| compound | symmetry | system | method | remark | result | lab value |
|---|---|---|---|---|---|---|
| tetragonal CaCrMnP₂ | No. 119 | +3% biaxial strain parallel to (100) | DFT-HSE06 | - | average volume per atom 18.5 Å³ per atom | - |
| orthorhombic BaSi₆N₈O | No. 44 | -2.4% biaxial strain parallel to (001) | CHGNet 0.3.0 (machine-learned potential) | - | average volume per atom 11.8 Å³ per atom | - |
| cubic VNi₂Ga | No. 225 | - | DFT (LDA) | - | C44 122.1 GPa; ν (Hill average) 0.414 | - |
| orthorhombic RuLiO₃ | No. 47 | - | DFT-PBEsol | - | lowest optical phonon frequency at Γ (imaginary shown as negative) -150.9 1/cm | - |
| orthorhombic CaF₂ | No. 62 | - | DFT-HSE06 | - | calculated band gap E_g 9.97 eV | CaF2 (Fm-3m): band gap 12.2 eV |
| Mg2ScWS3O3 | P1 | - | DFT-r2SCAN | without LO-TO splitting | highest Γ-point phonon frequency 906 1/cm | - |
| rhombohedral Ti₃Mo₃IrCu | No. 146 | - | DFT-HSE06 | - | calculated band gap E_g 0.00 eV | - |
| hexagonal TiN | No. 189 | - | HISS | without LO-TO splitting | highest Γ-point phonon frequency 792 1/cm | - |
| hexagonal BaInBO₃F₂ | No. 176 | - | r2SCAN+D4 | - | E_form -2.96 eV atom⁻¹ | - |
| rhombohedral Ti₃C | No. 167 | cell parameters taken from Ti₃O | MACE-MPA-0 (machine-learned potential) | - | lowest optical phonon frequency at Γ (imaginary shown as negative) 118.2 1/cm | - |
| Nb2O2I3Br | P1 | - | DFT-PBEsol | doubtful: it includes the strain energy of another functional's geometry | energy relative to the composition-weighted average of NbOBr₂ and NbOI₂ in their C2 forms -2.625 meV/atom | - |
| rhombohedral Ti₃N₄ | No. 166 | - | BEEF-vdW | - | C44 83.30 GPa; ν (Hill average) 0.400; aggregate compressional wave velocity V_P 7.537 km s⁻¹; v_t (polycrystal) 3.078 km s⁻¹; Debye temperature (elastic) 479.4 K | - |
| trigonal SrLaAg₂Bi₂ | No. 164 | - | DFT-PBEsol | - | density of states N(E) averaged over approximately E_F ± 0.2 eV 0.421 states/eV per atom; G_VRH 23.46 GPa; modulus of elasticity (Hill average) 60.45 GPa; C11 99.17 GPa; C12 38.51 GPa; C13 36.64 GPa | - |
| orthorhombic WMoRu₃Ag₃ | No. 38 | - | DFT (LDA) | - | E_form 0.38 eV atom⁻¹ | - |
| wurtzite ZnTe | - | +2.4% biaxial strain parallel to (0001) | DFT-HSE06 | - | calculated lowest direct bandgap 2.066 eV | ZnTe (P63mc): band gap 2.3 eV (nanostructure, micro-photoluminescence of single nanowires at room temperature) |
| orthorhombic Cs₄Mg₂Pb₂As₃P | No. 42 | cell parameters taken from Cs₄Mg₂Cd₂As₃P | PET-MAD-S 1.6 (machine-learned potential) | without LO-TO splitting | highest Γ-point phonon frequency 249 1/cm | - |
| cubic OsSi₂ | No. 225 | - | DFT-HSE06 | - | density of states N(E) averaged over approximately E_F ± 0.2 eV 0.599 states/eV per atom; Fermi-surface average of v_F 7.007 10⁵ m/s; C11 178.5 GPa; C12 219.5 GPa; C44 -43.33 GPa | - |
| rhombohedral RbReCl₆ | No. 148 | -0.5% biaxial strain parallel to (101̄0) | DFT-r2SCAN | - | density of states N(E) averaged over approximately E_F ± 0.2 eV 0.528 states/eV per atom; spin polarization P close to the Fermi level 100 %; largest on-site spin moment 1.413 μB; total energy per atom referenced to zero strain 0.105 meV/atom; average in-plane stress (tensile positive) -0.126 GPa | - |
| orthorhombic Ta₂Nb₂AsBi₃ | No. 25 | - | r2SCAN+D3(BJ)-ATM+SOC | - | density of states N(E) averaged over approximately E_F ± 0.2 eV 0.262 states/eV per atom | - |
| rhombohedral Ga₄PAs₂Sb | No. 160 | - | DFT (LDA) | - | average volume per atom 22.8 Å³ per atom | - |
| hexagonal RbZnSb | No. 187 | cell parameters taken from KZnSb | DFT-HSE06 | - | calculated lowest direct bandgap 1.326 eV | - |
| Ir2Ni2GeSi | P4mm | - | DFT-r2SCAN | - | out-of-plane (c-axis) ρλ product 10.00 10⁻¹⁶ Ω m² | - |
| rhombohedral ZnSiO₃ | No. 161 | - | HSE06+BSE | - | refractive index at 589 nm including excitonic effects 1.940 | ZnSiO3 (amorphous): refractive index 1.65 (at 589 nm) |
| triclinic Cs₂Sb₂STe₂Se | No. 1 | - | r2SCAN+SOC | - | calculated lowest direct bandgap 1.554 eV | - |
| monoclinic LaCO | No. 12 | - | DFT-r2SCAN | - | calculated band gap E_g 3.39 eV | - |
| 1T-HfSe₂ | No. 164 | uniaxial strain ε = +0.8% along [11̄00] | HSE06+D3 | without LO-TO splitting | highest Γ-point phonon frequency 227 1/cm | - |
| delafossite YCuO2 | R-3m | +1% biaxial strain in the (11-20) plane | DFT-PBEsol | - | static dielectric constant 11.3 | - |
| monoclinic Ba₂Ag₂Cd₂S₅ | No. 12 | - | PET-OMAD-S+D3(BJ) (machine-learned potential) | - | average volume per atom 22.3 Å³ per atom | - |
| Zr3NbN4 | Pm-3m | - | GAM | - | density of states N(E) averaged over approximately E_F ± 0.2 eV 0.440 states/eV per atom | - |
| monoclinic ZrVO₄ | No. 7 | - | PET-OMat-S (machine-learned potential) | without LO-TO splitting | highest Γ-point phonon frequency 702 1/cm | - |
| tetragonal KNbO₃ | - | uniaxial strain ε = -1% along [001] | DFT-HSE06 | - | lowest optical phonon frequency at Γ (imaginary shown as negative) -140.5 1/cm | - |
| rhombohedral Cd₄BeSeTe₄ | No. 160 | - | DFT-PBEsol | - | m_h* (harmonic average over directions) 0.175 m_e | - |